Q: What does DFT-LDA give for Ag$_8$OS$_3$ [#216]?
A: The cell volume per atom is 22.6 A^3/atom.

Q: What does GGA-PBEsol give for Fe$_3$Sn [#194]?
A: The cell volume per atom is 13.2 A^3/atom.
As measured, it has a volume of 13.98 Å³/atom (diffraction).

Q: What does GGA-PBEsol give for zinc-blende AlP [F-43m]?
A: The cell volume per atom is 20.5 A^3/atom.

Q: What does PET-OMat-S (machine-learned potential) give for B$_2$Sc [#65]?
A: The cell volume per atom is 10.1 A^3/atom.
In the lab, B2Sc (P6/mmm) shows a volume of 10.08 Å³/atom (diffraction).

Q: What does GGA-PBEsol give for Ir?
A: The cell volume per atom is 14.1 A^3/atom.
In experiments on it, the volume is 14.15 Å³/atom (diffraction).

Task: estimate the rev-vdW-DF2 result for MoSeTe [#186].
Answer: cell volume per atom 22.9 A^3/atom

Task: estimate the GGA-PBE result for CuOsZr$_2$ [#123].
Answer: cell volume per atom 17.6 A^3/atom

Task: estimate the PET-OMAD-S (machine-learned potential) result for WC-type NTa.
Answer: cell volume per atom 10.6 A^3/atom
As measured, NTa (P-6m2) has a volume of 10.78 Å³/atom (diffraction).

Q: What does GGA-PBE give for ZrNbN2 [P4/mmm]?
A: The cell volume per atom is 11.4 A^3/atom.

Task: estimate the DFT-LDA result for ordered In$_{0.75}$Ga$_{0.25}$Te$_{0.375}$Se$_{0.625}$ [#6].
Answer: cell volume per atom 29.3 A^3/atom

Task: estimate the PET-OMAD-S (machine-learned potential) result for γ-TiCu [P4/nmm].
Answer: cell volume per atom 13.8 A^3/atom
Measurements on it find a volume of 14.22 Å³/atom (diffraction).

Task: estimate the PET-OMAD-S (machine-learned potential) result for 2H-GaSb.
Answer: cell volume per atom 28.5 A^3/atom

Task: estimate the GGA-PBEsol result for Na4Mg2Se3S [Fmm2].
Answer: cell volume per atom 26.9 A^3/atom

Q: What does PBE+D3 give for CdO$_6$Sr$_5$ [#47]?
A: The cell volume per atom is 16.4 A^3/atom.

Task: estimate the DFT-LDA result for Ag$_4$O$_4$W [#139].
Answer: cell volume per atom 13.3 A^3/atom

Q: What does GGA-PBE give for hexagonal Br$_3$CdCs?
A: The cell volume per atom is 37.3 A^3/atom.
Measurements on Br3CdCs (P63mc) find a volume of 34.87 Å³/atom (293 K, diffraction).

Q: What does r2SCAN+rVV10 give for Ba3SrSi8 [R32]?
A: The cell volume per atom is 24.7 A^3/atom.

Task: estimate the Tersoff (force field) result for Ge.
Answer: cell volume per atom 22.6 A^3/atom
When Ge (Fd-3m) is measured, the volume is 22.64 Å³/atom (298 K, diffraction).

Q: What does PBE+D3(BJ) give for HfSSe [#164]?
A: The cell volume per atom is 22.8 A^3/atom.

Q: What does GGA-PBEsol give for ordered K$_{0.75}$Rb$_{0.25}$TaO$_3$ [#5]?
A: The cell volume per atom is 15.9 A^3/atom.

Q: What does GGA-PBE give for Al$_2$AsGa$_4$P$_3$Sb$_2$ [#8]?
A: The cell volume per atom is 24.1 A^3/atom.

Q: What does GGA-PBE give for defect chalcopyrite CdIn$_2$Se$_4$ [#82]?
A: The cell volume per atom is 30.4 A^3/atom.

Task: estimate the MACE-MPA-0+D3(BJ) (machine-learned potential) result for ilmenite CdO$_3$Sn.
Answer: cell volume per atom 13.2 A^3/atom

Task: estimate the PET-OMat-S+D3(BJ) (machine-learned potential) result for ordered In$_{0.375}$Ga$_{0.125}$Al$_{0.5}$P$_{0.75}$As$_{0.25}$ [#6].
Answer: cell volume per atom 22.7 A^3/atom